| compound | space group | system | functional | remark | result | expt. |
|---|---|---|---|---|---|---|
| tetragonal WSi₂ | - | Nb-on-W substitution (NbW), doped at 1 in 9, biaxially strained by +2% in the (001) plane | r²SCAN | doubtful: it includes the strain energy of another functional's geometry | substitution energy E_sub -0.49 eV | - |
| Ca₂GeO₄ | P2₁/c | neutral Ge-on-Ca antisite (GeCa) (site 2 of 2), 28-atom simulation cell, with respect to the elemental phases | PBEsol | - | formation energy 4.82 eV | - |
| (010)-oriented Ge₃Sn surface | P2₁/m | H-terminated 4.1 Å slab | PBEsol | - | calculated direct band gap 2.782 eV | - |
| ZrSnS4 | P2/m | sheet, 1 layer | rev-vdW-DF2 | - | cleavage energy 0.30 J m⁻² | - |
| C11b NbSi2 | I4/mmm | (001) surface, 16.3 Å film | LDA | - | density of states within about 0.2 eV of the Fermi energy 0.324 states/eV per atom | - |
| Al5P3As2 | Imm2 | (100) surface, 7.9 Å film | PBE | - | ionization potential 5.60 eV | - |
| (112̄0)-oriented B₄N₂PAs surface | P3m1 | 4.4 Å thin film | r²SCAN | doubtful: it includes the strain energy of another functional's geometry | surface energy γ 0.10 J m⁻² | - |
| ZrTe₂ | P3̄m1 | sheet, 4 monolayers | PBE+D3(BJ) | - | density of states within about 0.2 eV of the Fermi energy 0.333 states/eV per atom | - |
| WOS | Cmmm | (100) surface, 6.9 Å film | PW91 | doubtful: it includes the strain energy of another functional's geometry | surface energy γ 0.70 J m⁻² | - |
| TaNb₄N₅ | Amm2 | Cl-on-N substitution (ClN) (site 5 of 5), Cl doping level: 20% | r²SCAN | doubtful: it relaxed to a cell whose proportions differ from the given one's by over 8% | density of states within about 0.4 eV of the Fermi energy 0.302 states/eV per atom | - |
| Ge₃Si₃N₈ | Pm | Ga-on-Ge substitution (GaGe) (site 3 of 3), 1-in-6 replacement | PBE+D3 | doubtful: it includes the strain energy of another functional's geometry | substitution energy E_sub 0.93 eV | - |
| face-centered cubic Co | - | - | EAM (force field) | - | V/N 11.3 A^3/atom | volume = 11.13 Å³/atom (diffraction) |
| (001)-oriented orthorhombic BaCl₂ surface | Pnma | 4.7 Å thin film | PBEsol | - | ionization potential 7.76 eV | - |
| (110)-oriented 3C-SiC surface | F4̄3m | H-terminated 14.0 Å slab | r²SCAN | - | ionization potential 5.26 eV | - |
| (112̄0)-oriented GeSi₄C surface | P3m1 | 7.2 Å thin film | PBE | - | work function 4.67 eV | - |
| C54-TiSi₂ | - | - | PBE | - | density of states within about 0.2 eV of the Fermi energy 0.363 states/eV per atom | - |
| LuZrAu4 | C2/m | (100) surface, 13.3 Å film | PBE | - | work function 4.84 eV | - |
| Ga₂Al₂N₃P | P3m1 | Si-on-P substitution (SiP), 1-in-4 replacement | PBEsol | - | a 3.264 Å; length of lattice vector c 11.20 Å; mean distance between the dopant and its 4 nearest neighbours 2.338 Å; lattice volume change on a per-atom basis -0.190 % | - |
| (101̄1)-oriented R8 Si surface | - | H-terminated 5.8 Å slab | PBEsol | - | nucleus-to-nucleus film thickness excluding hydrogen atoms 4.750 Å; minimum pair distance r_min (H atoms omitted) 2.323 Å | - |
| Hf2TiSnS8 | Pm | - | PBE+D3(BJ) | - | a 5.721 Å; b-axis lattice constant 3.566 Å; length of lattice vector c 12.44 Å; density 5.105 g/cm3; mean nearest-neighbour distance 2.493 Å; β (conventional cell) 90.65 ° | - |
| CdNiS₂ | P3m1 | Ga-on-Cd substitution (GaCd), Ga doping level: 25% | LDA | doubtful: the average over energy may be far from the value at the Fermi level itself, and can even change the other way | density of states within about 0.4 eV of the Fermi energy 0.790 states/eV per atom; electron spin polarization in an energy window around EF -24.86 % | - |
| (100)-oriented TiGeO₄ surface | Cmmm | 9.6 Å thin film | B3LYP | - | calculated direct band gap 3.006 eV | - |
| HfTiV₂O₈ | P1 | - | SCAN | doubtful: it includes the strain energy of another functional's geometry | ΔH_mix relative to HfVO₄ (Pc) and TiVO₄ (Pc) 11.69 meV atom⁻¹ | - |
| (001)-oriented FeB-type TiSi surface | Pnma | 5.0 Å thin film | PBEsol | - | surface energy γ 2.64 J m⁻² | - |
| (112̄0)-oriented BaMgC₂O₆ surface | R3̄m | 10.1 Å thin film | r²SCAN | - | ionization potential 6.88 eV | - |
| TaSnSe₄ | P2/m | sheet, 2 monolayers | LDA | - | cleavage energy 0.35 J m⁻² | - |
| Mo₄Ag | Fmmm | - | EAM (force field) | - | V/N 16.1 A^3/atom | - |
| (112̄0)-oriented alpha-NiS surface | P6₃/mmc | 6.8 Å thin film | PBEsol | - | surface energy γ 0.50 J m⁻² | - |
| (110)-oriented Li₇Sn₂ surface | Cmmm | 11.9 Å thin film | PET-MAD-S 1.6 (machine-learned potential) | - | surface energy γ 1.07 J m⁻² | - |
| InSbTe₃ | R3m | sheet, 3 monolayers | PBE+D3(BJ) | - | cleavage energy 0.49 J m⁻² | - |
| LuNbS₆ | Pm | - | PBE+D3(BJ) | - | frequency of the lowest Γ-point optical mode (negative values denote imaginary frequencies) 64.92 cm⁻¹ | - |
| BiInSb₂Te₆ | Cm | - | PET-OMAD-S (machine-learned potential) | doubtful: it includes the strain energy of another functional's geometry | formation enthalpy -0.19 eV/atom | - |